- Ge1 Mg4 Te5 (R-3m, no. 166): r2SCAN+rVV10 ΔEf -0.79 eV atom⁻¹
- Li5 Na1 S6 Zn3 (P31m, no. 157): DFT (r2SCAN) V/N 17.3 Å3/atom
- In1 Sc1 Se1 Te1 (R3m, no. 160): DFT (r2SCAN) V/N 28.2 Å3/atom
- Cs1 Cu1 O3(111) slab (P21/c, no. 14): r2SCAN+U ionization potential (IP) 4.34 eV
- Er1 Hg1 Sn1 (P63mc, no. 186): DFT (r2SCAN) (remark: 4f moments left out) net spin moment 0.00 μB/atom
- Ta3Ga (Pm-3n): DFT (r2SCAN) V/N 17.1 Å3/atom
- Be2 Mg1 Se3 (Cc, no. 9): DFT (r2SCAN) ΔEf -1.07 eV atom⁻¹
- B6 C1 Li1 (Amm2, no. 38): r2SCAN with the gap of HSE06, with independent particles largest principal refractive index in the long-wavelength limit 2.82, effective single-oscillator energy 5.7 eV
- Cd1 Te3 (Im-3m, no. 229): G0W0@r2SCAN hot-electron lifetime at 2 eV (G0W0) 6.5 fs, inelastic mean free path (IMFP) of 2 eV electrons from G₀W₀ 6.7 nm, inelastic mean free path (IMFP) of 5 eV electrons from G₀W₀ 3.1 nm
- C15 GdAl2: DFT (PBEsol) phonon-limited resistivity along the most conductive direction at 300 K 23.00 μΩ cm, average transport spin polarization P (phonon scattering only) 18 %, magnitude of the average transport spin polarization (electron–phonon scattering only) 18 %, phonon-limited current spin polarization P, maximized over direction 18 %
- Fe8 S10 Tl5 (I4/m, no. 87): DFT (r2SCAN) V/N 21.1 Å3/atom
- Na2SnNb3O9 (C2/c), no spin: DFT (r2SCAN) V/N 12.5 Å3/atom
- Al3 Os5(103) slab (P4/mmm, no. 123): DFT (r2SCAN) E_surf 2.33 J/m2
- In3 La1 S6 (P21/m, no. 11): r2SCAN's bands fitted to HSE06's (with spin-orbit coupling) band gap used in the calculation (HSE06 with spin-orbit coupling) 1.96 eV
- Nb2 O7 Ti1 (P1, no. 1): HSE06, of the electrons alone, at long wavelengths birefringence Δn 0.032, refractive index 2.166; vs experiment: Nb2 O7 Ti1 (alloy, C2/m): refractive index = 2.37 (at 589 nm, spectroscopic ellipsometry)
- Ag1 Ge2 P3(111) slab (Cmc21, no. 36): DFT (r2SCAN) (remark: perhaps lowered by a distortion) E_surf 0.60 J/m2